SrIr2B2 (Fddd): theory against experiment

Volume. Calculations give 15.07 Å³/atom with PBEsol, 15.59 Å³/atom with PET-OMat-S (machine-learned potential), 15.74 Å³/atom with MACE-MPA-0 (machine-learned potential), 15.29 Å³/atom with r2SCAN, 15.05 Å³/atom with HSE12s, 14.9 Å³/atom with LDA, 15.26 Å³/atom with r2SCAN+SOC, 15.14 Å³/atom with HSE06, 15.49 Å³/atom with PBE, 15.59 Å³/atom with SevenNet-l3i5 (machine-learned potential), 15.41 Å³/atom with rMS-RPBEl and 15.04 Å³/atom with PET-OMAD-S (machine-learned potential). Experiment gives 15.19 Å³/atom (diffraction).